Compound, Symmetry, System, Theory, Remark, Result, experiment
RbYCdN2 (rubidium yttrium cadmium nitride), "P222, no. 16", biaxially strained by +1.2% in the (100) plane, PBE0@PBE, -, calculated E_g (direct) 1.809 eV, -
RuBiO3, Pm-3m, -, PBE, -, mass density 9.426 g/cc; mean NN distance 2.155 Å; a 3.981 Å; ⟨d⟩ from the Ru site to its 6 NNs 1.990 Å, -
ZnNi2O4, Fd-3m, +3.6% biaxial strain in the (111) plane, PBE, doubtful, E(ε) − E(0) 22.01 meV atom⁻¹, -
Ni7Pt, Fm-3m, -, LAK, -, net magnetization 0.76 Bohr magnetons per atom, -
MgZnCo2F10 (magnesium zinc cobalt fluoride), "C2, no. 5", -, PBE0, -, net magnetization 0.57 Bohr magnetons per atom, -
Sn2GeSi, "Pmm2, no. 25", biaxially strained by +1.5% in the (100) plane, revPBE+D3(BJ), -, "near-Fermi-level density of states (DOS, window half-width ≈ 0.2 eV) 0.065 states/eV per atom", -
K2LiBiI6 (potassium lithium bismuth iodide), "Fm-3m, no. 225", -, PET-OMAD-S (machine-learned potential), -, enthalpy of formation -1.10 eV/atom, -
fcc Co, -, -, PBE, -, volume per atom 10.9 Å³/atom, volume = 11.13 Å³/atom (diffraction)
NaNbCl6 (sodium niobium chloride), -, "two-dimensional crystal, biaxial strain ε_∥ = -1.5%", PBEsol, -, electron affinity 5.30 eV, -
V2TaNbO8, Immm, -, PBEsol, -, "near-Fermi-level density of states (DOS, window half-width ≈ 0.4 eV) 0.526 states/eV per atom; spin polarisation of the electronic states near the Fermi level 86.08 %; largest local magnetic moment (spin contribution) 1.516 μ_B", -
Mg-Al compound MgAl2, "Fd-3m, no. 227", biaxially strained by -0.75% in the (001) plane, PBEsol, -, mass density 2.357 g/cc; mean NN distance 2.833 Å; smallest first-neighbour distance of magnesium 3.144 Å; longest Mg bond length in the first coordination shell 3.296 Å; lattice strain Δd/d_0 of the (001) planes 0.841 %, -
SnSi4C5, R3m, -1.5% uniaxial strain along [11-20], PBEsol, -, CBM effective mass 0.38 m₀, -
B1 ScN, -, -, r²SCAN, -, Voigt-Reuss-Hill Poisson ratio ν_VRH 0.188; polycrystalline longitudinal sound velocity 10.13 km s⁻¹; polycrystalline shear wave velocity 6.281 km s⁻¹; Debye characteristic temperature from elastic data 914.3 K, Debye temperature = 721 K
BaFeZnAs2, Pnma, -, PBE, -, volume per atom 22.5 Å³/atom, -
Au-Co-Sn compound AuCo2Sn, "P-6m2, no. 187", spin-unpolarized, PBE, doubtful, "near-Fermi-level density of states (DOS, window half-width ≈ 0.4 eV) 1.529 states/eV per atom", -
LuF3, P-3m1, "-3.6% uniaxial strain along [0001], other dimensions held", SevenNet-0 (machine-learned potential), -, frequency of the lowest Γ-point optical mode (negative values denote imaginary frequencies) 77.54 cm-1, -